{"compound": "Ta3Al", "space_group": "P4/mmm", "method": "optB88-vdW", "theoretical band gap [eV]": 0.00, "expt.": "Ta3Al (phase not stated): band gap 0 eV (metallic, no gap)"}
{"compound": "RhCo3", "space_group": "P-6m2", "system": "-1% uniaxial strain along [0001]", "method": "PBEsol", "density of states within about 0.2 eV of the Fermi level [states/eV per atom]": 1.140, "mean Fermi velocity [10⁵ m/s]": 2.836, "spin polarisation near the Fermi level [%]": -18.58, "largest spin moment on one atom [μB]": 1.710, "energy relative to the unstrained cell [meV/atom]": 1.445, "uniaxial stress, positive in tension [GPa]": -3.855}
{"compound": "GeSe (germanium selenide)", "space_group": "P63/mmc", "method": "r2SCAN", "lattice constant a [Å]": 3.849, "lattice constant c [Å]": 7.051, "density [g/cm³]": 5.567, "mean distance to the nearest neighbour [Å]": 2.836, "shortest distance from Se to its first shell of neighbours [Å]": 2.836, "longest distance from Se to its first shell of neighbours [Å]": 2.836, "expt.": "GeSe (Pnma): density 5.6 g/cm³"}
{"compound": "Pb2Zn3S5", "space_group": "R3m", "system": "pressure: 3 GPa", "method": "PET-OMAD-S+D3(BJ) (machine-learned potential)", "volume [Å³/atom]": 22.0}
{"compound": "beta-tridymite silica", "system": "under +2.25% shear between [11-20] and [0001]", "method": "PBEsol+D3", "theoretical band gap [eV]": 6.09, "expt.": "unstrained SiO2 (phase not stated): band gap 9.0 eV (300 K)"}
{"compound": "AgSnGaF6", "space_group": "P3", "method": "LDA", "formation energy [eV/atom]": -2.38}
{"compound": "C3H6O", "space_group": "P21/c", "method": "HSE06+D3(BJ)", "theoretical smallest direct gap [eV]": 5.316, "hole mass (harmonic mean over directions) [m_e]": 6.038}
{"compound": "Ga2TeS", "space_group": "P4/mmm", "method": "LDA", "volume [Å³/atom]": 20.6}
{"compound": "Fe3CoPdMn", "space_group": "P3m1", "system": "at 20 GPa", "method": "LDA", "magnetic moment [μB/atom]": 1.75}
{"compound": "thortveitite-type indium disilicate", "system": "pressure: 3 GPa", "method": "vdW-DF-cx", "remark": "doubtful", "hole mass (harmonic mean over directions) [m_e]": 1.981}
{"compound": "La2S2Te", "space_group": "P-3m1", "method": "WC", "theoretical band gap [eV]": 1.76}
{"compound": "BiS2", "space_group": "C2/m", "system": "-1.6% uniaxial strain along [001]", "method": "r2SCAN+D3(BJ)", "remark": "doubtful", "hole mass (harmonic mean over directions) [m_e]": 0.325}
{"compound": "Ga6AlN3Sb4", "space_group": "Imm2", "method": "PET-OMAD-S (machine-learned potential)", "formation energy [eV/atom]": 0.07}
{"compound": "Li2YScTe4", "space_group": "P2/m", "method": "WC", "theoretical band gap [eV]": 0.67}
{"compound": "Ta3NbSi2", "space_group": "Cmcm", "method": "PBEsol", "formation energy [eV/atom]": -0.61}
{"compound": "Mg4Ce2PtCu", "space_group": "Amm2", "system": "+2.25% shear strain between [100] and [010]", "method": "mBEEF", "magnetic moment [μB/atom]": 0.32}
{"compound": "AuCl3 (gold(III) chloride)", "space_group": "P21/c", "system": "+3% (001) biaxial strain", "method": "rev-vdW-DF2", "electron effective mass [m_e]": 1.82}
{"compound": "Sr3SiO", "space_group": "Pnma", "system": "-1.2% (001) biaxial strain", "method": "r2SCAN", "theoretical smallest direct gap [eV]": 0.536, "expt.": "Sr3SiO (Pnma): optical gap 0.84 eV (from a Tauc plot for a direct gap, at room temperature, by diffuse reflectance, on a pressed powder)"}
{"compound": "Cd3Cu3TeS3Se2", "space_group": "Cm", "method": "SevenNet-l3i5 (machine-learned potential)", "bulk modulus [GPa]": 54}
{"compound": "Co5CuAl4", "space_group": "P4/mmm", "system": "pressure: 5 GPa", "method": "PBEsol", "density of states within about 0.2 eV of the Fermi level [states/eV per atom]": 0.666, "spin polarisation near the Fermi level [%]": -34.47, "largest spin moment on one atom [μB]": 0.343}
{"compound": "Ag4SiGeS6", "space_group": "Cm", "system": "pressure: 8 GPa", "method": "PBEsol", "lattice constant a [Å]": 6.989, "lattice constant b [Å]": 10.68, "lattice constant c [Å]": 5.893, "density [g/cm³]": 5.476, "mean distance to the nearest neighbour [Å]": 2.213}
{"compound": "alpha-oxygen (O)", "system": "ε_biax = -4.5% in the (100) plane, all other strains zero", "method": "HSE06+D3(BJ)", "remark": "doubtful: the cells may differ in a second way, such as a distortion that only some of them made, so their differences needn't come from the stated change", "hole mass (harmonic mean over directions) [m_e]": 3.338}
{"compound": "TaWNiAl", "space_group": "F-43m", "method": "PBEsol", "lowest optical phonon at the zone centre (negative if imaginary) [cm⁻¹]": 157.2}
{"compound": "Ca4MgCdP2As2", "space_group": "Cm", "system": "+0.5% (001) biaxial strain", "method": "PBEsol", "electron effective mass [m_e]": 0.35}